DFT (PBEsol) predicts that K2NaNbO4 in I-4 has a static dielectric constant κ of 6.4.
r2SCAN meta-GGA gives GaAl$_4$Sb$_5$ in I-4m2 a volumetric mass density of 4.437 g/cm³, a mean nearest-neighbour distance of 2.673 Å, an a of 4.375 Å, a c lattice constant of 30.75 Å and a ⟨d$_{NN}$⟩ (Sb site, 4-fold coordination) of 2.674 Å.
DD-RSH-CAM predicts that Cs$_3$PS$_3$ in R3m has a calculated energy band gap of 4.30 eV.
HSE06+D3(BJ) gives Ti$_3$SSe$_5$ in P3m1 a cell volume per atom of 19.8 Å³ per atom.
r2SCAN meta-GGA predicts that ZnLaLuSiO$_6$ in R3 has a volumetric mass density of 7.679 g/cm³, a mean nearest-neighbour distance of 1.924 Å, an a of 5.406 Å, a c lattice constant of 12.90 Å and a ⟨d$_{NN}$⟩ (Zn site, 6-fold coordination) of 2.089 Å.
BEEF-vdW predicts that Ta$_2$MoIr in P4/mmm (remark: doubtful: differences from other cells or methods may come from unequal k-meshes, smearings or other settings) has a lowest zone-centre optic mode frequency (negative when imaginary) of 105.5 cm⁻¹.
DFT (PBEsol) gives RuAl$_5$ in P4/mmm a density of states within about 0.2 eV of the Fermi energy of 0.311 states/eV per atom, an isotropically averaged Drude plasma energy of 6.385 eV, a Drude plasma frequency for light polarized in the basal plane of 6.864 eV, an intraband plasma frequency ω$_p$ (E ∥ c) of 5.300 eV, a direction-averaged resistivity scaling figure of merit (ρ$_{0λ}$) of 11.52 10⁻¹⁶ Ω m² and a ρ$_{0λ}$ within the basal plane of 10.52 10⁻¹⁶ Ω m².
Experiment gives CdSiP2 (I-42d) a formation enthalpy of -108.8 kJ/mol. DFT (PBEsol) predicts that chalcopyrite CdSiP$_2$ has a ΔE$_f$ of -0.21 eV/atom.
HSE06 hybrid DFT gives LuAsO4 in I41/a a calculated E$_g$^dir of 5.860 eV.
r2SCAN meta-GGA gives Ti$_2$Mo$_2$C$_3$N in Cmmm a calculated energy band gap of 0.00 eV.
DFT (PBEsol) predicts that TaNbN$_2$ in Cmc2$_1$ has a compression modulus of 351 GPa.
DFT (PBEsol) predicts that Zn3AsI3 in Pm has a transverse wave speed c$_T$ in a polycrystalline solid of 1.653 km s⁻¹ and a θ$_D$^el of 175.9 K.
r2SCAN meta-GGA gives IrPtAl$_2$ in Cmme a ΔE$_f$ of -0.91 eV/atom.
When YTaO4 (C2/c) is measured, the band gap is 5.0 eV (transmittance). DFT-LDA predicts that M-YTaO$_4$ has a calculated energy band gap of 4.05 eV.
r²SCAN+D3(BJ)-ATM gives MgZnGeSiP$_4$ in I-4 a cell volume per atom of 20.2 Å³ per atom.
optB86b-vdW predicts that Nb$_4$S$_3$Se$_5$ in P3m1 (uniaxial [1-100] strain of +1.2%) has a calculated energy band gap of 0.00 eV.
r2SCAN meta-GGA predicts that Fe$_2$AlGaGe$_2$ in P4mm has a density of states within about 0.4 eV of the Fermi energy of 0.522 states/eV per atom, a maximum phonon frequency at Γ (simulation cell) of 363.7 cm⁻¹ and a mixing energy relative to FeAlGe and FeGaGe in the P4/nmm structure of -1.124 meV per atom.
SCAN+rVV10 gives L12 VNi$_3$ in Pm-3m a calculated energy band gap of 0.00 eV.
r²SCAN+rVV10 gives Hf$_4$Si$_3$GeS$_4$ in I-42m (remark: without LO-TO splitting) a top zone-centre optical mode of 394 cm⁻¹.
r2SCAN meta-GGA predicts that LaAlGe$_2$ in P-3m1 has a ΔE$_f$ of -0.63 eV/atom.
DFT-LDA gives Sr$_2$Br$_3$Cl in P-4m2 a compression modulus of 38 GPa.
r2SCAN meta-GGA predicts that ZrHfIr$_6$ in P4/mmm has a cell volume per atom of 15.4 Å³ per atom.
rev-vdW-DF2 predicts that CsNaCdO2 in C2/m has a calculated energy band gap of 1.34 eV.
r2SCAN meta-GGA gives TaOs$_2$In in Fm-3m (remark: without LO-TO splitting) a top zone-centre optical mode of 198 cm⁻¹.
Experimentally, unstrained InN (zincblende, F-43m) has a band gap of 0.61 eV (direct). mBJ predicts that InN in F-43m (-0.8% (001) biaxial strain) has a calculated energy band gap of 0.60 eV.
HSE06 hybrid DFT predicts that HfV$_2$Mn in Immm has a calculated energy band gap of 0.00 eV.
OFR2 gives RbPtH2 in Cmcm (remark: doubtful: the k-mesh, or the interpolation on it, may be too coarse) a density of states within about 0.2 eV of the Fermi energy of 0.129 states/eV per atom.
PET-OMat-S (machine-learned potential) gives TaNbAu2 in P4/mmm a cell volume per atom of 17.7 Å³ per atom.
r²SCAN+D3(BJ) gives Zr$_2$SnS$_2$Se$_4$ in P3m1 (uniaxial [11-20] strain of +2.4%) a cell volume per atom of 25.1 Å³ per atom.
r2SCAN meta-GGA predicts that In$_2$Ga$_2$AlN$_5$ in R3m has an electron effective mass of 0.12 m_e.
rVV10 predicts that Y$_2$H$_2$ClI$_3$ in P3m1 has a lowest zone-centre optic mode frequency (negative when imaginary) of 18.53 cm⁻¹.
SevenNet-0 (machine-learned potential) predicts that K$_2$RhO$_2$F in P-3m1 has a cell volume per atom of 14.7 Å³ per atom.